1. GeSi$_7$ in Pmm2, uniaxial [001] strain of +2%: DFT (PBEsol) theoretical smallest valence-to-conduction band gap at the same k-point 0.632 eV
2. Ga$_2$S$_2$Se in Imm2: HSE06 hybrid DFT theoretical smallest valence-to-conduction band gap at the same k-point 1.848 eV
3. AlSc$_4$CuTe$_8$ in P-42m: r2SCAN+rVV10+SOC theoretical smallest valence-to-conduction band gap at the same k-point 1.060 eV
4. Cd$_4$ZnSSe$_4$ in Imm2, sheared by +1.5% between the [100] and [010] axes: GW (G0W0@r2SCAN) theoretical smallest valence-to-conduction band gap at the same k-point 1.625 eV
5. strontium zinc oxide in R-3m, +2.4% biaxial strain parallel to (0001), zero out-of-plane strain: r2SCAN+D4 theoretical smallest valence-to-conduction band gap at the same k-point 3.257 eV; vs expt.: SrZnO2 (Pnma): band gap = 3.95 eV (nanostructure, optical absorption edge)
6. AgBS2 in C2/c, -3% biaxial strain in the (001) plane: r2SCAN+D3(BJ) (remark: doubtful: it relaxed to a cell whose proportions differ from the given one's by over 8%) theoretical smallest valence-to-conduction band gap at the same k-point 2.025 eV
7. monoclinic AsClHg3I2 in Pm: SCAN+rVV10 theoretical smallest valence-to-conduction band gap at the same k-point 0.430 eV
8. Mg$_4$Hg$_2$SeTe$_5$ in P3m1: HSE06 hybrid DFT theoretical smallest valence-to-conduction band gap at the same k-point 0.696 eV
9. BiGa$_2$Rh$_4$V$_4$Sb in I-4: r2SCAN meta-GGA theoretical smallest valence-to-conduction band gap at the same k-point 0.453 eV
10. SnBrI3 in P21: EV93 theoretical smallest valence-to-conduction band gap at the same k-point 1.784 eV
11. VLiBeO$_4$ in I-4, +2.25% isotropic strain within the (100) plane: HSE06 hybrid DFT theoretical smallest valence-to-conduction band gap at the same k-point 5.275 eV
12. TlScK$_2$I$_6$ in R3: DFT-LDA theoretical smallest valence-to-conduction band gap at the same k-point 2.058 eV